First-principles data

Task: estimate the SevenNet-0 (machine-learned potential) result for Ni2Pt3Fe5 (P4/mmm, no. 123).
Answer: C44 75.80 GPa, ν (Hill average) 0.356, longitudinal acoustic velocity (polycrystalline average) 4.660 km/s, transverse wave speed c_T in a polycrystalline solid 2.200 km/s and Debye characteristic temperature from elastic data 314.6 K

Q: What does PBE give for Ga2BAs3 (P3m1, no. 156)?
A: The cell parameter a is 3.862 Å, the c is 9.563 Å, the density is 5.040 g/cc, the nearest-neighbor distance averaged over all atoms is 2.291 Å, the shortest As–neighbor distance in the first coordination shell is 2.080 Å and the largest As–ligand distance in the first coordination shell is 2.489 Å.

Task: estimate the PET-OMat-S (machine-learned potential) result for NaSbTe2 (P4/mmm).
Answer: ΔE (vs. P3m1 phase) -14.08 meV/atom

Q: What does PBEsol give for Cd4Sb2Se (P-6m2)?
A: The cell volume per atom is 33.1 Å³/atom.

Q: What does PBE+D3(BJ) give for MoWS4 (P-6m2, no. 187) (+2% equibiaxial strain in (0001))?
A: The calculated smallest direct gap is 1.328 eV.
As measured, unstrained Mo0.5W0.5S2 (alloy, 2H, P63/mmc) has a smallest direct gap of 1.94 eV (80 K, reflectance spectroscopy).

Task: estimate the PBE result for Co2CuP2I2 (F-43m, no. 216).
Answer: density 5.489 g/cc, nearest-neighbor distance averaged over all atoms 2.352 Å, cell parameter a 10.64 Å and average of the 3 shortest interatomic distances from the Co site 2.212 Å

Task: estimate the GLLB-SC result for CdMgS2 (R3m, no. 160).
Answer: calculated smallest direct gap 3.503 eV

Q: What does PBEsol give for TaTi (R-3m, no. 166)?
A: The density of states at the Fermi level is 1.486 states/eV per atom, the mean Fermi velocity ⟨v_F⟩ is 4.334 10⁵ m/s and the ΔE (vs. P3m1 phase) is -8.61 meV/atom.

Q: What does HSE06 give for PtYSb (F-43m, no. 216) (biaxially strained by +2% in the (001) plane, cell otherwise fixed)?
A: The calculated bandgap energy is 0.62 eV.
Experimentally, unstrained PtYSb (F-43m) has a band gap of 0.16 eV (high-temperature resistivity).

Task: estimate the PBEsol+SOC result for Mo2Nb (P-3m1, no. 164) (+1.2% equibiaxial strain in (0001)).
Answer: density of electronic states g(E) within roughly 0.2 eV on either side of the Fermi level 0.559 states/eV per atom

Q: What does rev-vdW-DF2 give for HfSnO4 (Cmmm) (+3% uniaxial strain along [100], other dimensions held)?
A: The E_strain is 11.87 meV/atom and the uniaxial stress σ (positive in tension) is 9.649 GPa.

Q: What does PBEsol give for MoTiN2 (P-3m1, no. 164) (at p = 5 GPa) (remark: doubtful)?
A: The mean Fermi velocity ⟨v_F⟩ is 3.562 10⁵ m/s.

Task: estimate the revTPSS result for Co3Fe (Cmmm, no. 65) (+2.4% equibiaxial strain in (001)).
Answer: magnetization M 1.91 Bohr magnetons per atom

Q: What does PBEsol give for VHfO4 (Pc, no. 7) (-2% equibiaxial strain in (001))?
A: The cell volume per atom is 10.2 Å³/atom.

Q: What does SevenNet-0 (machine-learned potential) give for SnMg4SiO8 (F-43m, no. 216) (-2.4% equibiaxial strain in (001))?
A: The cell volume per atom is 10.5 Å³/atom.

Task: estimate the PBEsol result for AlFeBi2O6 (C2/m, no. 12) (at p = 8 GPa).
Answer: calculated bandgap energy 0.00 eV